Computed values

Cd<sub>3</sub>Be<sub>5</sub>S<sub>4</sub>Se<sub>4</sub> in P3m1, at a pressure of 16 GPa / r2SCAN+D4 / hole mass (harmonic mean over directions) 0.408 m_e
Mn<sub>3</sub>AlB<sub>4</sub> in Pmmm, +2% equibiaxial strain in (001), other strain components zero / DFT-PBEsol / density of states within about 0.2 eV of the Fermi level 0.512 states/eV per atom / spin polarisation near the Fermi level 27.90 % / largest spin moment on one atom 1.686 μB / magnetocrystalline anisotropy (positive for an easy axis) 0.017 meV/atom / magnetocrystalline anisotropy per volume (positive for an easy axis) 0.313 MJ/m³ / orbital moment of the most magnetic element -0.005 μB
KZnBi in P4/nmm / PET-OMAD-S+D3(BJ) (machine-learned potential) (remark: without LO-TO splitting) / highest zone-center phonon 165 cm⁻¹
SrCu in I4/mmm / DFT-r2SCAN / formation energy 0.0 eV per atom
CsCl-type iron monoaluminide / v2-sregTM / density of states within about 0.2 eV of the Fermi level 1.107 states/eV per atom / mean Fermi velocity 3.153 10⁵ m/s / spin polarisation near the Fermi level -77.14 % / largest spin moment on one atom 0.707 μB; vs measured: ordered moment 0 μB (for Fe)
Cu<sub>4</sub>Al<sub>4</sub>Se<sub>7</sub>S in Imm2 / AK13 / hole mass (harmonic mean over directions) 0.727 m_e
LaTlSeTe in P-6m2 / PET-OMat-S (machine-learned potential) / lowest optical phonon at the zone centre (negative if imaginary) 26.81 cm⁻¹
C3H9ClSn in P21/m, at 2 GPa / DD-r2SCANH / calculated band gap 8.0 eV
Y<sub>5</sub>Ge<sub>2</sub>O<sub>12</sub> in C2/m, -3.6% uniaxial deformation along [100], cell otherwise fixed / DFT-r2SCAN / calculated band gap 0.0 eV
InAl<sub>3</sub>PAs<sub>3</sub> in Pmm2, -2.4% uniaxial deformation along [001], cell otherwise fixed / DD-RSH-CAM / calculated band gap 2.0 eV
scheelite lutetium orthovanadate, (001) in-plane biaxial strain of +0.8% / DFT-HSE06 / volume 12 Å³ per atom; vs measured: unstrained LuVO4 (I41/amd): volume 12.80 Å³/atom (298 K, diffraction)
MnZn<sub>2</sub>InN in P4/mmm / MS-B86bl (remark: doubtful: it includes the strain energy of another functional's geometry) / formation energy 0.3 eV per atom
LaZrSbO<sub>6</sub> in P312 / SevenNet-l3i5 (machine-learned potential) / lowest optical phonon at the zone centre (negative if imaginary) 90.01 cm⁻¹
Pb<sub>3</sub>Si<sub>5</sub>C<sub>6</sub>Ge<sub>2</sub> in P3m1 / DFT-HSE06 / density of states within about 0.4 eV of the Fermi level 0.170 states/eV per atom
silver thiophosphate (Ag<sub>3</sub>PS<sub>4</sub>) in I-42m, -3% equibiaxial strain in (001), other strain components zero / DFT-PBEsol / energy relative to the unstrained cell 18.54 meV/atom / mean in-plane stress, positive in tension -5.016 GPa
LiH<sub>3</sub>O<sub>2</sub> in C2/m / r2SCANh / calculated band gap 6.5 eV
SbPSe<sub>4</sub> in P-1 / PBE0 / calculated smallest direct gap 2.359 eV
AGSe (AgGaSe<sub>2</sub>) in P4<sub>2</sub>/m / DFT-HSE06 / elastic constant C33 39.93 GPa / elastic constant C44 1.71 GPa / Poisson's ratio (Hill average) 0.229 / longitudinal speed of sound in a polycrystal 1.639 km/s / transverse speed of sound in a polycrystal 0.972 km/s / elastic Debye temperature 98.47 K; vs measured: AgGaSe2 (chalcopyrite, I-42d): Debye temperature 156 K
Ga4BAs3Sb2 in Cm / DFT-PBEsol / lowest optical phonon at the zone centre (negative if imaginary) 54.59 cm⁻¹
MoRh<sub>8</sub> in I4/mmm, (001) in-plane biaxial strain of -3% / WC / density of states within about 0.2 eV of the Fermi level 1.032 states/eV per atom
carbon disulfide (CS<sub>2</sub>) in Pnma / PBEsol+D3(BJ) / calculated band gap 2.3 eV
C28H16N2 in C2/c, at 6 GPa / r2SCAN+D3(BJ) / calculated band gap 1.4 eV
C18H10Te4 in P-1, at 4.5 GPa / r2SCAN+D3(BJ) / volume 11 Å³ per atom
Cs<sub>2</sub>SnBrCl<sub>3</sub>I<sub>2</sub> in Amm2 / EV93 (remark: doubtful) / hole mass (harmonic mean over directions) 1.089 m_e